C10H11NO2 (P21): calculated and measured properties

Volume. Calculations give 8.61 Å³/atom with r2SCAN+rVV10. Experiment gives 9.42 Å³/atom (293 K, diffraction) and 9.69 Å³/atom (296 K, diffraction).